ordered In₀.₅Ga₀.₅Bi(110) slab (C2/m, no. 12), 8.5-Å-thick slab / HSE12s / theoretical bandgap energy 0.0 eV
FeCo₅Ga₆(001) slab (Immm, no. 71), 12.0-Å-thick slab / HISS / theoretical bandgap energy 0.0 eV
2H-copper aluminum oxide(101̄0) slab (P6₃/mmc, no. 194), 9.9-Å-thick slab / PBEsol+U / theoretical bandgap energy 1.7 eV
Co₅Cu (P6̄m2, no. 187) / r2SCAN / theoretical bandgap energy 0.0 eV
MgHf₂Zr(110) slab (P4mm, no. 99), 4.4-Å-thick slab / r2SCAN+SOC / theoretical bandgap energy 0.0 eV
BaPt₄Si₄, (100) film, about 13 Å thick, orientation given in the ordered crystal's axes, with palladium in place of the outermost platinum / HISS+SOC / theoretical bandgap energy 0.0 eV
Al2PbBr6 (R3) / DD-r2SCANH / theoretical bandgap energy 4.1 eV
lead sulfide(112̄0) slab (P6₃/mmc, no. 194), 8.1-Å-thick slab / HSE06 / theoretical bandgap energy 1.5 eV [experiment: bulk PbS (Fm-3m): band gap = 0.41 eV (powder, diffuse reflectance)]
InAlAsSb(110) slab (Pmn2₁, no. 31), 7.5-Å-thick slab / HSE06 / theoretical bandgap energy 1.8 eV
CsVCl6 (C2/m) / r2SCAN+SOC / theoretical bandgap energy 1.1 eV
Pd₄Ni₂Si₅Ge₃ (Cm, no. 8) / HSE12s / theoretical bandgap energy 0.0 eV
ZrNbCAs(112̄0) slab (P3̄m1, no. 164), 5.0-Å-thick slab / HSE12s / theoretical bandgap energy 0.0 eV